DFT results

DFT-PBEsol gives the (11-20) surface of Ba2PdSe [R-3m] (9.1 Å film) a calculated E_g of 0.73 eV.
PBEsol+D3(BJ) gives monoclinic Cs3PSeS2 [No. 8] a calculated E_g of 2.20 eV.
DFT-HSE06 gives orthorhombic CaAg2GeF8 (010) [No. 65] (7.6 Å film) a calculated E_g of 4.11 eV.
HSEsol predicts that the (11-20) surface of HfTiN [P3m1] (9.3 Å film) has a calculated E_g of 0.00 eV.
DFT-r2SCAN gives a (001)-oriented slab of La3Pt3P2 (about 8 Å thick (on the ordered crystal's own axes), with Pd for the outermost Pt) a calculated E_g of 0.00 eV.
DFT-r2SCAN predicts that In4AsNSb2 [Pm] has a calculated E_g of 0.00 eV.
DFT-r2SCAN gives the (10-10) surface of wurtzite CdTe [P63mc] (7.9 Å film) a calculated E_g of 1.80 eV. As measured, CdTe (hexagonal, P63mc) has an optical gap of 1.41 eV (SILAR-grown polycrystalline film, 272 nm thick, grain size about 22 nm).
vdW-DF2 gives a (001)-oriented slab of La3Ni3Ge2 (about 8 Å thick (on the ordered crystal's own axes), with Y for the outermost La) a calculated E_g of 0.00 eV.
r2SCAN+SOC predicts that trigonal Nb3V4Sn2 (11-20) [No. 164] (6.7 Å film) has a calculated E_g of 0.00 eV.
HISS predicts that monoclinic Hf2Mo3Ge4 (010) [No. 14] (10.2 Å film) has a calculated E_g of 0.00 eV.
SOGGA gives orthorhombic SrNi2Ge2 [No. 69] a calculated E_g of 0.00 eV. Measurements on SrNi2Ge2 (ThCr2Si2 type, I4/mmm) find a band gap of 0 eV (a metal, no gap).
HISS predicts that monoclinic BiTaO4 (010) [No. 8] (5.9 Å film) has a calculated E_g of 4.79 eV. When bulk BiTaO4 (phase not stated) is measured, the band gap is 2.6 eV.
HISS+SOC gives tetragonal In2PbF4 [No. 139] a calculated E_g of 1.19 eV.
DFT-HSE06 predicts that monoclinic BaTiO3 (100) [No. 12] (12.9 Å film) has a calculated E_g of 5.01 eV. In experiments on bulk BaTiO3 (P4mm), the band gap is 3.2 eV.
DFT-PBEsol gives Cd3Se2Te [Fdd2] a calculated E_g of 0.46 eV.
DFT-PBEsol gives tetragonal Lu3ScNi2Ga2 [No. 107] a calculated E_g of 0.00 eV.
HSE12+SOC gives monoclinic ScAlGe (100) [No. 12] (16.4 Å film) a calculated E_g of 0.00 eV.
DFT-HSE06 predicts that Ba4Au2O [I4/mmm] has a calculated E_g of 0.00 eV.
DFT-HSE06 predicts that rhombohedral Sc2Au4ZnGa (11-20) [No. 166] (4.6 Å film) has a calculated E_g of 0.00 eV.
mBEEF gives the (10-10) surface of MgSc2B6 [P6/mmm] (4.7 Å film) a calculated E_g of 0.00 eV.
HISS gives tetragonal Cs2SnBr4I2 (100) [No. 139] (11.9 Å film) a calculated E_g of 2.55 eV. Measurements on Cs2SnBr4I2 (alloy, Fm-3m) find a band gap of 1.63 eV (film, from diffuse reflectance spectra).
HSEsol gives monoclinic Ca2RhGeSn (010) [No. 12] (6.6 Å film) a calculated E_g of 0.00 eV.
DFT-HSE06 predicts that hexagonal ScPd2Sn (10-10) [No. 194] (3.9 Å film) has a calculated E_g of 0.00 eV. When bulk ScPd2Sn (Fm-3m) is measured, the band gap is 0 eV (a metal, no gap).
PBEsol+DMFT gives orthorhombic MoCo3 (100) [No. 59] (8.0 Å film) a calculated E_g of 0.00 eV.